| formula | space group | case | functional | result | experimental value |
|---|---|---|---|---|---|
| SrAs | Immm, no. 71 | - | r2SCAN | unit-cell edge length a 4.656 Å; lattice parameter b 6.806 Å; c 8.289 Å; theoretical density 4.110 g cm⁻³; ⟨dNN⟩ 2.824 Å | - |
| MgZn2S2Te | P3m1 | - | r2SCAN | unit-cell edge length a 4.056 Å; c 9.889 Å; theoretical density 4.087 g cm⁻³; ⟨dNN⟩ 2.425 Å | - |
| Heusler Co2MnGa | Fm-3m | -1% biaxial strain in the (111) plane | r2SCAN | unit-cell edge length a 5.648 Å; theoretical density 8.944 g cm⁻³; ⟨dNN⟩ 2.437 Å; shortest Ga nearest-neighbour distance 2.438 Å; longest Ga bond length in the first coordination shell 2.469 Å; ε⊥ (normal to the (111) plane) 0.460 % | unstrained Co2MnGa (Fm-3m): a = 5.767 Å |
| MnScLi2Se4 | P2/m, no. 10 | - | r2SCAN | unit-cell edge length a 6.539 Å; lattice parameter b 3.807 Å; c 6.725 Å; theoretical density 4.500 g cm⁻³; ⟨dNN⟩ 2.659 Å; angle β between the conventional lattice vectors a and c 108.8 ° | - |